DFT results

When the Mo-Mn-Sn compound Mo3Mn3Sn2 (Pm) is calculated with MACE-MPA-0 (machine-learned potential), the mean atomic volume is 15.6 Å3/atom. Experimentally, unstrained ScAl3C3 (P63/mmc) has a volume of 11.68 Å³/atom (diffraction). We ran DFT (r2SCAN) on the scandium aluminum carbide ScAl3C3 (P6_3/mmc) (+2.25% (0001) biaxial strain) and found that its mean atomic volume is 12.0 Å3/atom.